Relaxed structures from a DFT study of B on O's site in CeO2 (Fm-3m)

They can include metastable forms and reference structures, such as a clean host or a free molecule. Learned potentials proposed many of the starting structures, and made any amorphous part.

A periodic cell (BCe20O39, charge -3), relaxed in DD-RSH-CAM:
60
Lattice="-2.7188 5.4377 8.1565 8.1565 5.4377 2.7188 -8.1565 5.4377 -2.7188" pbc="T T T"
B -6.798 6.8 -1.362
Ce 0.023 0.025 0.021
Ce -2.721 2.717 0.01
Ce -5.46 5.463 -0.029
Ce -2.717 8.154 -0.017
O -1.372 4.105 1.341
O -1.352 6.8 1.315
O -4.057 4.047 1.384
O 4.089 4.103 1.371
O 1.359 4.206 1.356
O -4.053 6.81 1.377
O 1.359 6.8 1.356
O 4.071 6.799 1.397
O 1.359 9.394 1.356
O -4.072 9.518 1.363
O -1.379 9.507 1.372
O -6.794 6.798 1.523
Ce 0.024 2.7 2.692
Ce -2.717 5.439 2.706
Ce 2.699 5.429 2.714
Ce -5.442 8.153 2.716
Ce 0 8.171 2.695
Ce -2.719 10.885 2.712
O -1.382 6.811 3.995
O -1.388 4.116 4.095
O 1.375 4.093 4.095
O -4.078 6.792 4.075
O 1.318 6.801 4.068
O 3.998 6.79 4.098
O 6.629 6.802 4.078
O -9.502 9.494 4.064
O -6.79 9.52 4.068
O -4.079 9.519 4.075
O -1.367 9.52 4.081
O 1.344 9.498 4.087
O -4.078 12.246 4.075
O -1.381 12.228 4.102
Ce -0.014 5.446 5.432
Ce -2.714 8.153 5.434
Ce 2.709 8.161 5.432
Ce -5.437 10.885 5.439
Ce 0.013 10.883 5.437
Ce -2.709 13.599 5.437
O -1.363 6.797 6.626
O -4.105 6.81 6.773
O 1.38 6.79 6.767
O -6.778 9.507 6.778
O -4.084 9.518 6.786
O -1.375 9.53 6.775
O 4.077 9.519 6.794
O 1.387 9.553 6.772
O -6.63 12.24 6.79
O -3.998 12.228 6.772
O -1.318 12.238 6.801
O 1.382 12.248 6.874
Ce -0.024 8.136 8.176
Ce -2.699 10.866 8.154
Ce 2.716 10.877 8.163
Ce -0.002 13.609 8.174
O 4.057 9.485 9.485

A periodic cell (BCe20O39, charge +1), relaxed in DD-RSH-CAM with forces of up to 0.20 eV/Å left:
60
Lattice="-2.7188 5.4377 8.1565 8.1565 5.4377 2.7188 -8.1565 5.4377 -2.7188" pbc="T T T"
O -4 6.761 -1.33
B -6.808 6.794 -0.939
Ce -2.677 2.642 -0.025
Ce -5.215 5.188 -0.006
Ce -0.006 5.469 0.016
Ce -2.732 8.15 0.018
O -6.813 6.782 0.381
O -1.42 4.175 1.322
O -4.028 3.982 1.401
O 4.081 4.045 1.391
O 1.355 4.145 1.37
O -4.133 6.776 1.443
O -1.384 6.846 1.385
O 1.345 6.796 1.389
O 1.399 9.434 1.353
O -4.055 9.511 1.377
O -1.338 9.544 1.363
Ce -0.221 2.973 2.721
Ce 2.7 5.43 2.709
Ce 0.008 8.165 2.726
Ce -2.69 10.903 2.701
Ce -2.776 5.526 2.764
Ce -5.365 8.269 2.784
O 4.061 6.761 4.025
O 1.336 4.065 4.15
O -1.453 4.187 4.109
O -4.083 6.826 4.143
O -1.365 6.845 4.117
O 1.351 6.798 4.094
O 6.74 6.817 4.107
O -9.521 9.499 4.075
O -6.785 9.537 4.123
O -4.084 9.524 4.073
O -1.377 9.541 4.08
O 1.371 9.534 4.147
O -4.061 12.241 4.067
O -1.331 12.286 4.157
Ce 2.715 8.136 5.45
Ce 0.015 5.471 5.486
Ce -2.714 8.148 5.476
Ce -0.087 10.796 5.475
Ce -5.403 10.884 5.45
Ce -2.733 13.586 5.452
O 1.351 12.239 6.498
O -4.072 6.765 6.824
O 1.372 6.806 6.806
O -6.699 9.409 6.78
O -4.032 9.505 6.784
O -1.335 9.515 6.782
O 4.028 9.53 6.814
O -4.048 12.238 6.797
O -1.349 6.791 6.858
O 1.332 9.506 6.858
O -1.359 12.216 6.853
Ce 2.718 10.838 8.146
Ce -0.018 13.569 8.119
Ce -2.727 16.261 8.125
Ce 0.034 8.17 8.159
O 1.347 12.18 9.393
O 4.072 9.509 9.522

A periodic cell (BCe20O39, charge +1), relaxed in DD-RSH-CAM with forces of up to 0.13 eV/Å left:
60
Lattice="-2.7188 5.4377 8.1565 8.1565 5.4377 2.7188 -8.1565 5.4377 -2.7188" pbc="T T T"
B -6.83 6.764 -0.803
Ce -2.641 2.627 -0.037
Ce -5.144 5.115 0.049
Ce -0.009 5.466 0.012
Ce -2.752 8.139 0.026
O -6.842 6.759 0.45
O 1.384 4.072 1.304
O -1.453 4.246 1.257
O -1.358 9.537 1.346
O 1.38 9.487 1.304
O 4.096 4.048 1.384
O 1.348 6.791 1.395
O -1.375 6.874 1.4
O -4.059 9.505 1.364
O -3.979 3.914 1.492
O -4.101 6.804 1.455
Ce 2.707 5.428 2.701
Ce 0.017 8.168 2.727
Ce -2.684 10.899 2.687
Ce -0.288 3.053 2.768
Ce -2.776 5.549 2.781
Ce -5.372 8.287 2.78
O 4.1 6.725 4.004
O -4.076 6.843 4.135
O 1.369 6.793 4.088
O 6.824 6.801 4.05
O -1.342 6.879 4.137
O -9.529 9.481 4.072
O -4.089 9.536 4.062
O -6.804 9.556 4.127
O -1.385 9.555 4.053
O -4.076 12.238 4.06
O 1.363 4.104 4.17
O -1.514 4.253 4.176
O 1.336 9.499 4.172
O -1.385 12.266 4.165
Ce -5.41 10.876 5.447
Ce 0.017 5.488 5.497
Ce 2.73 8.123 5.451
Ce -2.698 8.162 5.466
Ce -0.096 10.81 5.458
Ce -2.757 13.574 5.459
O 1.343 12.258 6.481
O -6.627 9.353 6.748
O -1.315 9.523 6.746
O -4.073 6.751 6.793
O 1.376 6.815 6.789
O -3.985 9.489 6.762
O 4.003 9.534 6.85
O -6.791 12.211 6.768
O -4.084 12.221 6.809
O -1.346 6.789 6.925
O 1.333 9.521 6.858
O -1.369 12.219 6.857
Ce 0.081 8.216 8.128
Ce 2.71 10.857 8.131
Ce -0.02 13.568 8.117
Ce -2.769 16.202 8.084
O 1.34 12.16 9.384
O 4.065 9.491 9.525

A periodic cell (BCe20O39, charge -3), relaxed in HSE06:
60
Lattice="-2.7188 5.4377 8.1565 8.1565 5.4377 2.7188 -8.1565 5.4377 -2.7188" pbc="T T T"
B -6.797 6.8 -1.362
Ce -2.717 2.716 0
Ce -5.439 5.44 -0.001
Ce -2.721 8.153 -0.007
O -1.386 4.109 1.333
O -1.351 6.797 1.323
O -4.077 4.062 1.376
O 4.104 4.108 1.379
O 1.359 4.186 1.356
O -4.049 6.819 1.385
O 1.359 6.8 1.356
O 4.07 6.797 1.389
O 1.359 9.414 1.356
O -4.079 9.522 1.364
O -1.387 9.498 1.373
O -6.799 6.801 1.496
Ce -0.003 2.723 2.714
Ce -2.72 5.447 2.705
Ce 2.702 5.431 2.715
Ce -5.445 8.157 2.718
Ce 0 8.17 2.699
Ce -2.721 10.88 2.708
O -1.378 6.804 4.009
O -9.494 9.49 4.049
O -1.38 4.101 4.077
O 1.376 4.103 4.103
O -4.078 6.791 4.075
O 1.326 6.804 4.066
O 4.012 6.797 4.093
O 6.656 6.8 4.073
O -6.79 9.515 4.075
O -4.079 9.519 4.075
O -1.368 9.516 4.074
O 1.336 9.492 4.102
O -4.079 12.247 4.075
O -1.389 12.219 4.105
Ce -0.004 5.447 5.436
Ce -2.711 8.158 5.432
Ce 2.708 8.153 5.435
Ce -5.435 10.88 5.442
Ce 0.004 10.885 5.432
Ce -2.708 13.591 5.434
O -1.359 6.8 6.653
O -4.108 6.819 6.765
O 1.388 6.781 6.765
O -6.77 9.497 6.777
O -4.078 9.523 6.786
O -1.377 9.54 6.766
O 1.378 9.538 6.792
O 4.077 9.519 6.794
O -6.656 12.237 6.795
O -4.012 12.235 6.776
O -1.326 12.24 6.802
O 1.377 12.241 6.86
Ce -2.717 5.44 8.15
Ce 0.003 8.16 8.155
Ce -2.702 10.868 8.153
Ce 2.719 10.885 8.164
Ce -0.001 13.607 8.17
O 4.076 9.499 9.493

A periodic cell (BCe20O39, charge -3), relaxed in HSE06:
60
Lattice="-2.7188 5.4377 8.1565 8.1565 5.4377 2.7188 -8.1565 5.4377 -2.7188" pbc="T T T"
B -6.797 6.8 -1.362
Ce -2.715 2.71 -0.004
Ce -5.406 5.403 0.036
Ce -2.723 8.148 -0.003
O -1.399 4.122 1.322
O -1.344 6.796 1.323
O -4.071 4.044 1.39
O 4.117 4.122 1.391
O 1.359 4.187 1.356
O -4.034 6.825 1.4
O 1.359 6.8 1.356
O 4.062 6.796 1.388
O 1.359 9.413 1.356
O -4.092 9.518 1.366
O -1.409 9.482 1.374
O -6.799 6.804 1.499
Ce -0.039 2.76 2.747
Ce 2.701 5.435 2.715
Ce -2.718 5.453 2.708
Ce -5.448 8.162 2.725
Ce 0 8.165 2.698
Ce -2.728 10.876 2.705
O -1.377 6.812 4.009
O -9.482 9.477 4.036
O -1.394 4.119 4.083
O 1.377 4.119 4.125
O -4.078 6.794 4.074
O 1.327 6.804 4.059
O 4.012 6.789 4.092
O 6.654 6.797 4.074
O -6.787 9.519 4.088
O -4.079 9.519 4.075
O -1.37 9.52 4.061
O 1.325 9.479 4.115
O -4.078 12.244 4.075
O -1.403 12.213 4.12
Ce 0 5.452 5.438
Ce 2.711 8.147 5.434
Ce -2.708 8.162 5.425
Ce -5.429 10.876 5.445
Ce 0 10.89 5.431
Ce -2.712 13.585 5.435
O -1.358 6.803 6.65
O 1.403 6.775 6.749
O -1.378 9.556 6.744
O -4.123 6.825 6.75
O -6.748 9.481 6.776
O -4.065 9.519 6.784
O 4.077 9.519 6.794
O 1.393 9.556 6.785
O -6.654 12.234 6.795
O -4.012 12.226 6.777
O -1.327 12.241 6.81
O 1.377 12.249 6.86
Ce 0.039 8.197 8.122
Ce -2.701 10.872 8.154
Ce 2.718 10.89 8.16
Ce -0.001 13.603 8.171
O 4.07 9.482 9.478
Ce 5.406 10.841 10.833

A periodic cell (BCe20O39, charge +2, net moment 1 μB), relaxed in DD-RSH-CAM with forces of up to 0.11 eV/Å left:
60
Lattice="-2.7188 5.4377 8.1565 8.1565 5.4377 2.7188 -8.1565 5.4377 -2.7188" pbc="T T T"
O -4.189 6.761 -1.37
B -7.456 6.413 -0.759
Ce -2.703 2.736 -0.107
Ce -5.32 5.228 -0.058
Ce -2.762 8.154 0.029
O -7.027 6.745 0.491
O -4.057 4.061 1.338
O 1.429 9.297 1.263
O -1.377 9.548 1.297
O 1.368 3.979 1.419
O -1.42 4.124 1.351
O 4.093 4.076 1.396
O 1.308 6.656 1.392
O -4.212 6.802 1.417
O -1.441 6.836 1.396
O -4.091 9.528 1.397
O -0.527 1.351 1.499
Ce 2.751 5.431 2.697
Ce -2.825 5.543 2.722
Ce 0.016 8.12 2.716
Ce -5.364 8.276 2.832
Ce -2.725 10.832 2.766
Ce -0.203 3.182 2.898
O 4.376 6.788 4.028
O -9.481 9.467 3.997
O -1.418 9.524 4.005
O 1.411 9.456 4.022
O -1.495 12.432 4.026
O -1.479 4.303 4.134
O -4.025 6.837 4.144
O 1.501 6.775 4.083
O -4.071 9.539 4.083
O -6.776 9.585 4.146
O -4.137 12.216 4.071
O 1.322 4.084 4.195
O -1.262 6.898 4.162
Ce 2.744 8.176 5.428
Ce -5.445 10.912 5.445
Ce -0.041 10.868 5.389
Ce -2.787 13.559 5.412
Ce 0.044 5.54 5.529
Ce -2.666 8.158 5.495
O 1.431 12.316 6.647
O 4.036 9.543 6.748
O 1.361 6.852 6.79
O -6.71 9.438 6.798
O -4.052 9.508 6.776
O -1.382 9.473 6.839
O -4.149 12.22 6.82
O -1.436 12.247 6.848
O -4.105 6.759 6.869
O -1.333 6.772 6.921
O 1.39 9.493 6.869
Ce -2.675 16.091 7.996
Ce 0.068 8.235 8.12
Ce -2.725 10.882 8.137
Ce 2.718 10.868 8.138
Ce -0.012 13.52 8.091
O 4.054 9.464 9.449
O 1.319 12.2 9.437
